Formula  Space group  observed  Functional  Band gap's slope at 300 K [meV/K]  Band gap's zero point shift [meV]  Band gap's shift at 300 K [meV]  Band gap's change from 0 to 300 K [meV]  Mean electronic permittivity
rutile germanium dioxide  P42/mnm  electronic permittivity = 4.1 (in the basal plane)  r²SCAN  -0.51  -478  -546  -68  4.00
chalcopyrite CuAlSe2  I-42d  electronic permittivity = 6.3 (chalcopyrite, from refractive index squared)  r²SCAN  -0.32  -82  -138  -56  7.00
tetragonal Ag2AlBS4  I-4  -  r²SCAN  -0.36  -135  -191  -56  6.10
ScGa3N4  Cm  -  r²SCAN  -0.52  -275  -366  -91  5.80